Simulation summary

Hf2PdGe2 [P4/mbm, #127], (100) surface, 13.1 Å film by mBEEF -> calculated band gap 0.00 eV
InMnVF6 [P312, #149], (11-20) surface, 5.5 Å film by HSE06 (remark: doubtful: the cells may differ in a second way, such as a distortion that only some of them made, so their differences needn't come from the stated change) -> calculated band gap 4.01 eV
Sr3Ni4Cu4 [I-42m, #121], gold replacing copper, 1 in 12 by PET-OMat-S (machine-learned potential) -> ΔE_sub -0.99 eV
Ti6MoCo5 [Immm, #71], (001) surface, 18.8 Å film by PBEsol -> E_surf 2.18 J/m^2
MnFe2F8 [I-42m, #121], (110) surface, 10.0 Å film by r2SCAN (remark: not the ground state) -> E_surf 0.61 J/m^2
Ca2Pt2Ge [Fdd2] by PBEsol (remark: without LO-TO splitting) -> maximum zone-center phonon frequency (no LO-TO splitting) 257 cm^-1
Zr2Au2In [P4_2/mnm, #136] by PBEsol -> mean density of states in a window of roughly ±0.4 eV centred on EF 0.591 states/eV per atom, Hill shear modulus 61.89 GPa, isotropic Young's modulus in the Voigt–Reuss–Hill (VRH) scheme 161.9 GPa, elastic stiffness c11 202.8 GPa, elastic stiffness c12 103.6 GPa, elastic stiffness c13 105.7 GPa
TiVO4 [Imm2, #44], (010) surface, 3.8 Å film by LDA+U (remark: doubtful) -> maximum local spin moment 0.657 μB
cubic double perovskite Sr2CrReO6 by PBEsol (remark: doubtful) -> cell volume per atom 11.7 Å³/atom
IrCo [I4_1/amd, #141], (001) surface, 3.7 Å film by rVV10 (remark: doubtful) -> net magnetic moment μ 0.68 μ_B/atom
VMo [P4/nmm, #129], (101) surface, 10.9 Å film by r2SCAN -> mean density of states in a window of roughly ±0.2 eV centred on EF 0.855 states/eV per atom
RbAlS2 [Ama2, #40], phosphorus replacing sulfur (5-fold site), 1 in 16 by r2SCAN -> net spin magnetization integrated over the cell 1 μB, maximum local spin moment 0.444 μB
NbCoTe2 [P3m1, #156] by LDA -> calculated band gap 0.50 eV
MgSc2Mn [P4/mmm], (110) surface, 6.7 Å film by PBEsol -> net magnetic moment μ 0.47 μ_B/atom
TiTaMoAl [P4mm, #99], (110) surface, 9.2 Å film by PBEsol -> calculated band gap 0.00 eV
PbTa2V2O11 [R-3m, #166] by PBEsol -> harmonic mean of the directional hole effective masses 1.837 m_0, median of the optical transition energies 5.800 eV
Sc2Pt10SbAs [I4/mmm, #139] by HSE06 -> calculated band gap 0.00 eV
Ga6SbAs5 [P31m, #157] by r2SCAN -> effective mass of electrons 0.06 m_0
SrCaRuCuZn6 [Cm] by PBEsol -> mean density of states in a window of roughly ±0.4 eV centred on EF 0.472 states/eV per atom
Ba2CaB2S6 [C2/m, #12], (100) surface, 5.0 Å film by PBEsol+D3 -> ionization energy 4.16 eV
AlB2-type TaB2, bromine replacing boron, 1 in 16 by r2SCAN+SOC -> ΔE_sub 8.73 eV
TaIrCuNi3 [R3m, #160] by SevenNet-l3i5 (machine-learned potential) -> E_f -0.25 eV atom⁻¹
Cs2MgCl4 [I4/mmm] by PET-MAD-S 1.6 (machine-learned potential) -> cell volume per atom 31.4 Å³/atom; vs measured: Cs2MgCl4 (Pnma): volume 34.72 Å³/atom (diffraction)
In7N2PAs4 [Imm2, #44], neutral antisite phosphorus on the indium sublattice (site 1 of 7), 28-atom cell by HSE06 -> calculated highest occupied to lowest unoccupied eigenvalue gap 0.094 eV
In2AlGa3P4As2 [C2, #5] by HSE06 -> Hill shear modulus 44.04 GPa, isotropic Young's modulus in the Voigt–Reuss–Hill (VRH) scheme 110.8 GPa, mixing energy relative to InAl2P2As and InGa2P2As in the Imm2 structure -1.493 meV per atom, VRH Poisson's ratio 0.258, calculated Vickers hardness (empirical relation) 6.651 GPa, aggregate compressional wave velocity VP 5.500 km/s
CoCu4, film with its surfaces parallel to the (0001) planes, about 10 Å thick ({111} on the underlying cubic axes) by r2SCAN -> calculated band gap 0.00 eV
Au7Ag3 [C2/m, #12] by PBEsol -> mean density of states in a window of roughly ±0.4 eV centred on EF 0.265 states/eV per atom
IrRhZnAl [F-43m, #216] by PBEsol -> elastic stiffness c44 130.5 GPa, VRH Poisson's ratio 0.286, aggregate compressional wave velocity VP 5.588 km/s, transverse sound velocity vt of the polycrystalline aggregate 3.059 km/s, Debye temperature ΘD from the average sound velocity 429.1 K
ScAlGe [P4/nmm] by PBEsol -> mean density of states in a window of roughly ±0.4 eV centred on EF 0.496 states/eV per atom
Hf2Ti2VN5 [R-3m, #166], neutral antisite hafnium on the titanium sublattice, 40-atom cell by HSE12 -> mean density of states in a window of roughly ±0.4 eV centred on EF 0.275 states/eV per atom
pyrite-type GeN2 [Pa-3, #205], tungsten replacing germanium, 1 in 8 by r2SCAN -> unit-cell parameter a 4.729 Å, ⟨d⟩ from the doped site to its 6 NNs 2.076 Å, per-atom volume change ΔV/V0 3.290 %
Ta2Nb2CrN5 [I4mm], (110) surface, 8.6 Å film by HSE06 (remark: not the ground state; doubtful: this k-mesh is coarse for a metal) -> electron work function 2.91 eV